First-principles data

formula & symmetry & case & observed & functional & remark & result \\
\hline
LiLuS2 & I41/amd & - & - & mTASK & - & hole mass (harmonic mean over directions) 0.660 m_e \\
Al2Hf2O7 & C2/m & - & - & GGA-PBEsol & - & computed smallest direct gap 3.525 eV \\
Ba1 Cd2 Cs2 Se4 & C2/m, monoclinic & +3.6% strain along [100], no Poisson relaxation & - & r2SCAN meta-GGA & - & mean distance to the nearest neighbour 2.955 Å; shortest distance from Ba to its first shell of neighbours 3.253 Å; longest distance from Ba to its first shell of neighbours 3.933 Å \\
Si2 Sr1 & P6_3/mmc, hexagonal & - & - & GGA-PBEsol & doubtful & Drude plasma energy (along c) 3.618 eV \\
Sc1 Y1 Zr1 & P3m1, trigonal & - & - & BEEF-vdW & - & resistivity times mean free path, ρλ (in the basal plane) 12.15 10⁻¹⁶ Ω m²; resistivity times mean free path, ρλ (along c) 27.06 10⁻¹⁶ Ω m² \\
Na1 P1 Zn1 & P-6m2, hexagonal & - & - & HSE06 hybrid DFT & - & computed band gap 1.2 eV \\
Cr1 Li1 Se2 & R3m, rhombohedral & - & - & HSE12s & without LO-TO splitting & highest zone-center phonon frequency 412 cm⁻¹ \\
Mo1 Nb3 S8 & R3m, rhombohedral & biaxial ε∥ = -3%, (0001) plane & - & HSE06+D3(BJ) & - & volume 17 Å³ per atom \\
Co1 Ga1 Mn1 Nb1 & F-43m, cubic & - & - & MACE-MPA-0 (machine-learned potential) & - & volume 13 Å³ per atom \\
Cu1 La1 Ni4 & F-43m, cubic & - & Cu1 La1 Ni4 (Haucke compound, P6/mmm): band gap = 0 eV (a metal, no gap) & HSE06 hybrid DFT & - & computed band gap 0.0 eV \\
Mg3BN3 & P4/mmm & started as P4/mmm & Mg3BN3 (P63/mmc): volume = 12.46 Å³/atom (diffraction) & PET-OMat-S (machine-learned potential) & - & volume 11 Å³ per atom \\
Mn1 O6 Sn1 Sr2 & I4/m, tetragonal & - & - & revM06 & - & largest spin moment on one atom 3.053 μB \\